Computed values

Formula	Space group	Case	Method	Calculated smallest direct gap [eV]	measured
PbSeO3	-	sheet	PBE0@PBE	5.779	-
RbKS3	No. 36	-1.5% [001] uniaxial strain	DFT-PBEsol	1.412	-
MgZn4O5	No. 166	ε_biax = -1.5% in the (0001) plane	r²SCAN+D3(BJ)	2.099	Zn0.8Mg0.2O (alloy, Fm-3m): smallest direct gap 4.73 eV (film, abstract says band gap)
WO3	No. 63	-	TPSS	1.576	WO3 (P21/c): smallest direct gap 3.5 eV (direct optical gap, photoelectrochemical)
MgZnO2	R-3m	-1.5% uniaxial strain along [11-20]	DFT-r2SCAN	2.958	MgZnO2 (alloy, P63mc): band gap 4.5 eV (film)
gray selenium (Se)	-	-	PBEsol+D3	0.251	smallest direct gap 1.95 eV (at an unstated temperature)
Al4PAs2Sb	No. 38	-	PBE0	2.173	-
Hf5S2Se8	No. 156	-	HSE06@PBE	2.121	-
Zr3Ge3N8	No. 44	-1% [001] uniaxial strain	HSE06@PBE	2.091	-
CaMg2Bi2	No. 164	-	GW (G₀W₀@LDA)	1.055	-
calcite-type GaBO3	-	ε_biax = -2.4% in the (0001) plane	DFT-PBEsol	4.503	-
cubic perovskite SrTiO3	-	-	GW (G₀W₀@PBE)	3.734	smallest direct gap 3.75 eV (cubic perovskite)